At the DFT-LDA level, HgCd2S2Se (R3m) shows a Hill-averaged shear modulus GH of 16.43 GPa, a Hill-averaged Young's modulus of 45.25 GPa, an elastic constant C11 of 84.65 GPa, an elastic constant C12 of 52.88 GPa, an elastic constant C13 of 45.56 GPa and an elastic constant C33 of 95.66 GPa. At the PET-OMat-S (machine-learned potential) level, the Ba-Sr-Ca-Cd compound Ba2SrCa7Cd2 (I4mm) (remark: without LO-TO splitting) shows a top zone-centre optical mode of 151 1/cm. At the HSE06 hybrid DFT level, CdZn3Se2Te2 (Pm) (-3.6% (010) biaxial strain, out-of-plane dimension fixed) (remark: without LO-TO splitting) shows a top zone-centre optical mode of 233 1/cm. At the Stillinger-Weber (force field) level, Cd3ZnTe4 (cadmium zinc telluride) (Pmm2) shows an atomic volume of 32.5 Å³ per atom. According to rVV10, Mg4SbPN6 (Cm) has an electron effective mass m* of 0.31 mₑ. According to DFT (PBEsol), Ta4MoC4 (tantalum molybdenum carbide) (I4/m) has an E_f of -0.64 eV/atom. At the SCAN+rVV10 level, the Ta-Nb compound TaNb (P21/m) shows a density of electronic states g(E) within roughly 0.2 eV on either side of the Fermi level of 1.346 states/eV per atom and an average Fermi velocity of 4.386 10⁵ m/s. According to DFT (PBEsol), the Y-Sc-Ni-Ga compound YScNi4Ga2 (P-6m2) has a computed band-gap energy of 0.00 eV. According to HISS, Ba2TiSnO6 (barium titanium tin oxide) (Fm-3m) has a computed band-gap energy of 5.58 eV. At the DFT (PBEsol) level, TlIn3H4Se4 (P1) shows a mh* (harmonic average over directions) of 1.851 mₑ. According to DFT (PBEsol), RbMg4P2As (P4/mmm) (uniaxial [100] strain of +2.4%) (remark: without LO-TO splitting) has a top zone-centre optical mode of 348 1/cm. At the revTPSS level, In2SeS (P2/m) shows an electron effective mass m* of 0.35 mₑ. At the HSE06 hybrid DFT level, Ba2LaNbO6 (barium lanthanum niobium oxide) (I4/m) shows a lowest zone-center optical phonon frequency (negative if imaginary) of -52.42 1/cm. According to HSE03, GaAl2N3 (gallium aluminum nitride) (P63mc) has a computed direct gap Eg,dir of 4.336 eV. Experiment gives GaAl2N3 (alloy, P63mc) a band gap of 4.87 eV (film, optical transmittance and reflectance). According to MACE-MPA-0 (machine-learned potential), GaAl4As5 (I-4) has an E_f of -0.46 eV/atom. According to r2SCAN meta-GGA, Hf3ZrC2N2 (P4mm) has a bulk resistivity at room temperature of 13.7 μΩ·cm.